DFT results

* hexagonal lanthanum oxide: vdW-DF2 polycrystalline shear modulus G 35.3 GPa, tensile modulus (isotropic) 95.5 GPa, isotropic Poisson's ratio 0.351, single-crystal elastic constant C11 183 GPa, single-crystal elastic constant C12 107 GPa, single-crystal elastic constant C13 71.6 GPa
* NaCl-type lanthanum monotelluride: SCAN polycrystalline shear modulus G 23.1 GPa, tensile modulus (isotropic) 61.1 GPa, isotropic Poisson's ratio 0.324, single-crystal elastic constant C11 145 GPa, single-crystal elastic constant C12 14.4 GPa, single-crystal elastic constant C13 14.4 GPa
* alpha-chromia: revPBE+D3 polycrystalline shear modulus G 99.4 GPa, tensile modulus (isotropic) 258 GPa, isotropic Poisson's ratio 0.296, single-crystal elastic constant C11 310 GPa, single-crystal elastic constant C12 132 GPa, single-crystal elastic constant C13 173 GPa; vs expt.: shear modulus 123.2 GPa (eskolaite, single crystal, 298 K, isotropic average), Young's modulus 314 GPa (experimental value quoted through Pina et al.), Poisson's ratio 0.266 (isotropic average of measured elastic constants), C11 374 GPa (single crystal), C12 148 GPa (eskolaite, 298 K), C13 175 GPa (eskolaite, 298 K)
* cubic potassium manganese fluoride: optB86b-vdW polycrystalline shear modulus G 28.9 GPa, tensile modulus (isotropic) 75.5 GPa, isotropic Poisson's ratio 0.306, single-crystal elastic constant C11 114 GPa, single-crystal elastic constant C12 40.4 GPa, single-crystal elastic constant C13 40.4 GPa; vs expt.: shear modulus 32.5 GPa (VRH average of elastic constants of Aleksandrov et al.), Poisson's ratio 0.294 (perovskite, single crystal, 298 K, Hill average of single-crystal constants, ultrasonic pulse), C11 114.6 GPa (cubic, single crystal, Brillouin scattering), C12 39.7 GPa (perovskite, 293 K, sound velocity)